compound  symmetry  theory  volume [Å³/atom]  observed
Li2Ni3TeO8  C2/m  r2SCAN+U  10.3  -
calcium lutetium oxide CaLu2O4  Fd-3m  r²SCAN  15.0  CaLu2O4 (Pnma): volume = 13.29 Å³/atom (diffraction)